Calculated properties

Within r2SCAN, orthorhombic Cs₃TaO₄ [Pnma] is found to have a r2SCAN electronic dielectric constant of 2.84.

orthorhombic BaLaAlO₄ (011) [P2₁2₁2₁] was studied in r2SCAN+rVV10 (remark: edges about 0.7 eV deeper on a face of like energy), where its EA (semi-local DFT) equals 0.02 eV and its ionisation potential from a semi-local functional equals 5.05 eV.

tetragonal Pt₂Ge (101) [I4/mmm] (slab: large) was studied in RPBE, where its RPBE adsorption energy of CO equals -1.16 eV.

Within r2SCAN+rVV10, tetragonal In₂GeSe (102) [I-42d] is found to have a surface energy σ of 0.64 J/m².

tetragonal Hf₂TiN₃ (001) [I4/mmm] was studied in PBEsol, where its surface energy σ equals 1.32 J/m².

monoclinic Cs₆Cr₂O₇ [P2₁/c] was studied in HSE06, where its calculated smallest direct band-gap energy Eg,dir equals 3.24 eV, its density ρ equals 4.74 g cm⁻³ and its energy relative to competing phases equals -17 meV per atom.

The (130) surface of HfTi2AlN [Cmcm] was studied in r2SCAN (remark: on (130), O next to Al and Hf, H to Hf and Ti), where its r2SCAN dissociative adsorption energy of H₂O (adjacent fragments) equals -2.67 eV.

Within r2SCAN, triclinic Al₇RhTi₈N₁₆ [P-1] is found to have a heat of formation of -1.43 eV/atom.

Within r2SCAN, tetragonal Cu₉Au₂Ge (113) [P4/mmm] is found to have a work function Φ of 4.87 eV.

Within r2SCAN, hexagonal BaGa(BO₃)F₂ (10-12) [P6₃/m] is found to have a surface energy σ of 0.79 J/m².

Within r2SCAN+rVV10, triclinic Ba₃Si₂B₆O₁₆ [P-1] is found to have a shear modulus of 54 GPa and a tensile modulus of 136 GPa.

Heusler Ru₂TaGa (111) [Fm-3m] was studied in r2SCAN+rVV10, where its surface energy σ equals 3.55 J/m².

Within r2SCAN0, calcium magnesium orthosilicate olivine is found to have a volume per atom of 12.0 Å³/atom. When CaMgSiO4 (Pnma) is measured, the volume is 12.24 Å³/atom (diffraction).

defect stannite zinc selenogallate was studied in r2SCAN+rVV10, where its total magnetic moment per atom equals 0.00 Bohr magnetons per atom.

wurtzite zinc(II) sulfide was studied in G₀W₀@r2SCAN (with r2SCAN's spin-orbit coupling added), where its calculated min. direct gap (G0W0, incl. SOC) equals 3.75 eV and its smallest vertical gap minus band gap by single-shot GW including spin-orbit effects equals 0.00 eV.

Within r2SCAN, monoclinic Ca₃CoC₄ (100) [C2/m] (without spin polarization) is found to have a surface energy σ of 0.82 J/m².

Within HSE06, Bi16GeO19(SO3)7 [P1] is found to have a total magnetic moment per atom of 0.00 Bohr magnetons per atom.

cubic LiRhIn₂ (111) [Fm-3m] was studied in r2SCAN, where its surface energy σ equals 0.91 J/m².

orthorhombic ZrTiIr (001) [Pnma] was studied in r2SCAN, where its work function Φ equals 3.36 eV.

Within r2SCAN+rVV10, orthorhombic KBaAsO₄ (101) [Pnma] is found to have a surface energy σ of 0.65 J/m².

monoclinic MnMo₂Te₄ [C2/m] was studied in r2SCAN+rVV10, where its max. atomic moment equals 4.27 Bohr magnetons, its volume magnetization μ0M equals 0.00 T and its E(lowest non-FM order) − E(FM) equals -58 meV per magnetic atom.

Within r2SCAN, the (010) surface of monoclinic BaBiO₂(NO₃) [Cm] (remark: perhaps lowered by a distortion) is found to have a surface energy σ of 1.12 J/m².

Within the study of a defect (r2SCAN+rVV10, against HSE06's band edges), the Bi_Se defect in triclinic ordered GeSe₀.₂₅S₀.₇₅ [P-1] is found to have a defect formation energy at mid-gap under the most favorable growth conditions of 1.77 eV.

orthorhombic ZrTaSi (101) [Pnma] was studied in r2SCAN, where its work function Φ equals 3.86 eV.

Within an optimally tuned hybrid (PBE-based, with a spin-orbit correction), α-germanium(II) sulfide is found to have a calculated optimally tuned hybrid-functional separation between the lowest direct gap and the fundamental gap of 0.00 eV.

Within HSE06, monoclinic ScTa(AsO₄)₂(SO₄) [Cc] is found to have a calculated smallest direct band-gap energy Eg,dir of 5.23 eV and a calculated band gap with SOC of 5.17 eV.

rhombohedral FePdF₆ (02-21) [R-3] was studied in r2SCAN+U, where its surface energy σ equals 0.61 J/m².

Within an optimally tuned hybrid with spin-orbit coupling, wolframite-type magnesium wolframate [P2/c] is found to have a calculated band gap of 5.53 eV. As measured, it has a band gap of 4.06 eV (wolframite, direct, optical absorption).

Within r2SCAN+rVV10, trigonal ordered CdTe₀.₈Se₀.₂ (10-10) [P3m1] is found to have a surface energy σ of 0.33 J/m².

Zn2TaN3 [Cmc21] was studied in r2SCAN+rVV10, where its volume per atom equals 12.5 Å³/atom.

Within r2SCAN+rVV10, cubic ruthenium tetraoxide (110) is found to have a surface energy σ of 0.21 J/m².

Within HSE06, rhombohedral ordered Ga₀.₅Al₀.₅As₀.₅P₀.₅ [R3m] is found to have a heat of formation of -0.56 eV/atom.